Calculated properties

* Ta2Co in I4/mcm, Pb_Ta, with 6.25% lead: r²SCAN lattice constant a 6.109 Å, unit-cell edge length c 4.986 Å, mean dopant-site bond length (CN = 15) 3.032 Å, lattice volume change on a per-atom basis 1.380 %
* CrRh4, (110) film, about 13 Å thick ({210} on the underlying cubic axes): GGA-PBEsol lattice constant a 3.757 Å, length of lattice vector b 8.372 Å, average nearest-neighbour interatomic distance 2.567 Å, thickness d from the bottommost to the topmost atom 11.43 Å
* La2Rh3Hg in R-3m: r²SCAN lattice constant a 5.692 Å, unit-cell edge length c 12.92 Å, density 10.82 g/cc, average nearest-neighbour interatomic distance 2.846 Å, mean Rh–neighbor distance (12 nearest neighbors) 3.017 Å
* In7P3AsSb3 in Cm: r²SCAN lattice constant a 7.604 Å, length of lattice vector b 4.390 Å, unit-cell edge length c 25.34 Å
* Ca6Al2O in C2/m: r²SCAN lattice constant a 11.81 Å, length of lattice vector b 7.137 Å, unit-cell edge length c 7.181 Å
* Zr2PtNiGe4 in Pm, Ga_Ge (next to 2 Ni and 1 Pt), 1/16 substitution: GGA-PBEsol lattice constant a 5.622 Å, length of lattice vector b 3.795 Å, unit-cell edge length c 6.368 Å, mean dopant-site bond length (CN = 3) 2.526 Å, lattice volume change on a per-atom basis -0.094 %
* Co5Cu2 in P3m1, Ni_Co (site 5 of 10), with 10% nickel: GGA-PBEsol lattice constant a 2.464 Å, unit-cell edge length c 28.39 Å, mean dopant-site bond length (CN = 12) 2.462 Å, lattice volume change on a per-atom basis 0.077 %
* SiSTe in P21/c: r2SCAN+D3(BJ) lattice constant a 7.456 Å, length of lattice vector b 7.682 Å, unit-cell edge length c 6.665 Å, density 3.572 g/cc, average nearest-neighbour interatomic distance 2.261 Å, ∠(a, c) of the conventional cell 113.9 °
* Sr3Pd2Sn3 in C2/m: GGA-PBEsol lattice constant a 17.22 Å, length of lattice vector b 4.662 Å, unit-cell edge length c 5.520 Å, density 6.340 g/cc, average nearest-neighbour interatomic distance 2.911 Å, ∠(a, c) of the conventional cell 100.5 °
* B1 InN, Na_In, 1/16 substitution: r²SCAN lattice constant a 4.657 Å, mean dopant-site bond length (CN = 6) 2.447 Å, lattice volume change on a per-atom basis 0.100 %
* AgNCO in Cmcm, Cr_Ag, 1/8 substitution: r2SCAN+rVV10 lattice constant a 3.390 Å, length of lattice vector b 10.91 Å, unit-cell edge length c 6.044 Å, mean dopant-site bond length (CN = 2) 2.161 Å, lattice volume change on a per-atom basis -3.262 %
* SrBiFeTiO6 in R3, F_O (next to 1 Fe and 1 Ti), 1/24 substitution: r²SCAN (remark: not the ground state) lattice constant a 5.611 Å, unit-cell edge length c 13.72 Å, mean dopant-site bond length (CN = 2) 2.142 Å, lattice volume change on a per-atom basis 0.765 %
* CuC2N3 in Cmcm: r2SCAN+D3(BJ) lattice constant a 3.392 Å, length of lattice vector b 5.816 Å, unit-cell edge length c 15.62 Å; vs experiment: a = 3.563, b = 6.111, c = 15.259 Å (293 K, powder X-ray diffraction, on the paper's own axes)
* La2Au2Ga in P4/mbm: r²SCAN lattice constant a 8.014 Å, unit-cell edge length c 4.019 Å, density 9.540 g/cc, average nearest-neighbour interatomic distance 2.971 Å, closest atom–atom distance 2.853 Å
* Ba3Sr3Ca8 in P-1: r²SCAN lattice constant a 5.859 Å, length of lattice vector b 11.01 Å, unit-cell edge length c 12.45 Å
* Sn2SSe3 in P3m1: r2SCAN+D3(BJ) lattice constant a 3.784 Å, unit-cell edge length c 24.60 Å